SrZn2 (P63/mmc, hexagonal); SevenNet-0 (machine-learned potential); volume: 23.1 Å³/atom; vs expt.: SrZn2 (Imma): volume = 24.28 Å³/atom (diffraction)
MnCo2Ni12 (C2/m, monoclinic); MACE-MPA-0 (machine-learned potential); volume: 11.0 Å³/atom
Cu2CdSiSe4 (Aem2, orthorhombic); DFT-PBEsol; volume: 22.2 Å³/atom
Zr4Zn2In5 (P2/m); r2SCAN+SOC; volume: 20.8 Å³/atom
Au6Si (R-3, rhombohedral); PBEsol+SOC; volume: 16.7 Å³/atom
LaNi2SbN (Cmcm, orthorhombic); r2SCAN+rVV10; volume: 16.1 Å³/atom
Ca2H3F (Pmc21, orthorhombic); DFT-PBEsol; volume: 11.9 Å³/atom
InGa2As3 (C2221, orthorhombic); DFT-r2SCAN; volume: 24.5 Å³/atom
In3GaTe3S (Cm, monoclinic); MACE-MPA-0+D3(BJ) (machine-learned potential); volume: 31.8 Å³/atom
SnGe (F-43m, cubic); DFT-PBEsol; volume: 28.5 Å³/atom
BaFeSi3 (I4mm); MACE-MPA-0 (machine-learned potential); volume: 18.7 Å³/atom
ZnTa2N4 (Fd-3m, cubic); WC; volume: 11.8 Å³/atom
SrCa4S5 (C2/m); r2SCAN+D3(BJ); volume: 23.6 Å³/atom
Cu2CdGeTe4 (Fmm2, orthorhombic); PET-MAD-S 1.6+D3(BJ) (machine-learned potential); volume: 28.1 Å³/atom
ilmenite-type ZnGeO3 (R-3); SevenNet-l3i5 (machine-learned potential); volume: 10.3 Å³/atom
V4MnMo3 (Im-3m, cubic); DFT-PBEsol; volume: 13.4 Å³/atom